Within MACE-MPA-0 (machine-learned potential), CoCuSi2 (Pmc21) (ε_biax = +1% in the (001) plane) is found to have an average volume per atom of 12.4 Å³/atom.
Ga4P3As (Amm2) was studied in PBE, where its unit-cell edge length a equals 3.937 angstrom, its b lattice parameter equals 7.871 angstrom, its lattice parameter c equals 11.12 angstrom, its calculated density equals 4.306 g/cm3, its average nearest-neighbor distance ⟨d_NN⟩ equals 2.395 angstrom and its minimum distance from As to its nearest neighbors equals 2.443 angstrom.
Rb2InFeF6 (Fm-3m) was studied in r2SCAN, where its net spin moment equals 0.00 μ_B/atom.
Within PBE, a sheet of WMoSe4 (+1.5% biaxial strain in its plane) is found to have a conduction band minimum below the vacuum level of 3.78 eV.
PbMgSSe (Pmm2) was studied in PBE0@PBE, where its calculated direct gap E_g,dir equals 3.038 eV.
ordered Cd0.5Hg0.5Se (R3m) was studied in PBE+D3+SOC, where its heat of formation equals -0.43 eV/atom.
In experiments on Se (P3121), the volume is 27.26 Å³/atom (diffraction). Se (P3121) was studied in r2SCAN (remark: doubtful: it relaxed to a cell whose proportions differ from the given one's by over 8%), where its average volume per atom equals 29.0 Å³/atom.
Within PBEsol, δ-TiN (ε_biax = +0.75% in the (001) plane) (remark: without LO-TO splitting) is found to have a maximum zone-center phonon frequency (no LO-TO splitting) of 545 1/cm.
In4GaAl2P7 (R3m) (-2% [0001] uniaxial strain) was studied in PBE, where its calculated energy band gap equals 0.97 eV.
Within PET-OMAD-S (machine-learned potential), Sc3Al2InN6 (P1) (P1 order) is found to have an average volume per atom of 10.5 Å³/atom.
When MgTe (zincblende, F-43m) is measured, the band gap is 3.4 eV (direct, low temperature). MgTe (P63mc) was studied in HSE06@PBE, where its calculated energy band gap equals 3.11 eV.
Within AM05, Mn3NiSb3As5 (Pm) (remark: not the ground state) is found to have a net spin moment of 0.18 μ_B/atom.
CuGe2Sn3O6 (P4mm) was studied in rev-vdW-DF2, where its net spin moment equals 0.01 μ_B/atom.
Experiment gives unstrained PbF2 (CaF2 type, Fm-3m) a band gap of 5.0 eV (approximate). Within HSE06@PBE, PbF2 (Fm-3m) (-1.2% biaxial strain in the (001) plane) is found to have a calculated direct gap E_g,dir of 5.824 eV.
ordered Y3Sc0.5Al0.5N4 (P2/m) was studied in PBEsol, where its average nearest-neighbor distance at the 6-coordinate Al site equals 2.254 angstrom.
ZrSiGeC (R3m) was studied in WC, where its average volume per atom equals 18.5 Å³/atom.